Computed values

Na3Sr3Zn3BiAs2 (Imm2, orthorhombic) by DFT (PBEsol) -> bulk modulus B_0 33 GPa
Sr3P2 (C2/m, monoclinic) by HSE06 hybrid DFT -> highest Γ-point phonon frequency of the simulation cell 289.2 cm-1
NiFe5 (P2/m, monoclinic) by BEEF-vdW -> net magnetization 2.25 μB per atom
BN (F-43m), +0.5% biaxial strain in the (111) plane by DD-RSH-CAM -> theoretical minimum direct band gap 11.69 eV [lab value: BN (hexagonal (layered), P63/mmc): smallest direct gap = 6.42 eV (film, 300 K, photocurrent excitation spectroscopy)]
Pb3SnSTe3 (R3m, rhombohedral) by mTASK (remark: doubtful) -> electron effective mass m* 0.17 m0
TiCoAl2 (P4/mmm, tetragonal) by TM -> atomic volume 13.5 Å3/atom
NaAlSeS (C2) by HSE06 hybrid DFT -> formation energy per atom -1.25 eV/atom
MgYAuGa (F-43m, cubic) by MACE-MPA-0 (machine-learned potential) -> formation energy per atom -0.64 eV/atom
ScCdAg2 (P4mm, tetragonal) by DFT (PBEsol) -> bulk modulus B_0 92 GPa
delafossite AgInO2 (R-3m, rhombohedral), -1% axial strain in the [11-20] direction by r2SCAN meta-GGA -> atomic volume 14.7 Å3/atom [lab value: unstrained AgInO2 (R-3m): volume = 14.63 Å³/atom (diffraction)]
In4GaPSb4 (R3m, rhombohedral) by revTPSS -> DOS within ~0.2 eV of E_F 0.046 states/eV per atom
cristobalite-type GeO2 (P41212, tetragonal), (110) in-plane biaxial strain of +3%, no out-of-plane cell relaxation by r2SCAN meta-GGA -> static relative permittivity 5.1 [lab value: unstrained GeO2 (P42/mnm): static permittivity = 14.5 (single crystal, in the basal plane, infrared reflectance)]
Ta2Ru3VN6 (P-6m2, hexagonal) by r2SCAN meta-GGA -> mass density 10.74 g/cm^3, avg. NN distance r_NN 2.073 Å, a-axis length 2.971 Å, unit-cell parameter c 16.18 Å, average Ru-site bond length (6 nearest neighbors) 2.236 Å
In2Ga2S3Se (R3m, rhombohedral), under biaxial strain of +1% in the (0001) plane by HSE06+D3(BJ) -> min. optical phonon freq. at Γ (imag. as negative) 24.40 cm-1
CaPbSn2Te4 (P2/m, monoclinic) by evGW0@r2SCAN -> theoretical minimum direct band gap 0.783 eV
Ca2Sn3Al (Cm, monoclinic) by DFT (PBEsol) -> formation energy per atom -0.45 eV/atom
ordered Ta0.5Nb0.5V2 (F-43m, cubic) by DFT (PBEsol) -> theoretical E_g 0.00 eV
LaAl3 (R-3m, rhombohedral) by r2SCAN meta-GGA -> DOS within ~0.4 eV of E_F 0.524 states/eV per atom, ΔE relative to P63/mmc 60.86 meV/atom
ZrCdGa2 (P4/mmm, tetragonal) by RPA@r2SCAN -> formation energy per atom -0.41 eV/atom
CaMgSbH (P4/nmm, tetragonal) by HSE06 hybrid DFT -> min. optical phonon freq. at Γ (imag. as negative) 88.32 cm-1
ordered Si0.5Sn0.5 (Cm, monoclinic) by DFT (PBEsol) -> DOS within ~0.2 eV of E_F 0.076 states/eV per atom
Nb4V3WAl4 (P2/m, monoclinic) by DFT (PBEsol) -> DOS within ~0.4 eV of E_F 0.827 states/eV per atom, VRH shear modulus G 86.35 GPa, modulus of elasticity (Hill average) 223.1 GPa, highest Γ-point phonon frequency of the simulation cell 513.2 cm-1, energy of mixing ΔE_mix (reference states: NbVAl and NbWAl, both in space group Imma) -6.483 meV/atom, Poisson's ratio (Voigt–Reuss–Hill average) 0.292
Pd2AgGa (I4/mmm, tetragonal) by DFT (PBEsol) -> formation energy per atom -0.42 eV/atom
BaCuAgSnGe (Imm2) by DFT (PBEsol) -> atomic volume 22.7 Å3/atom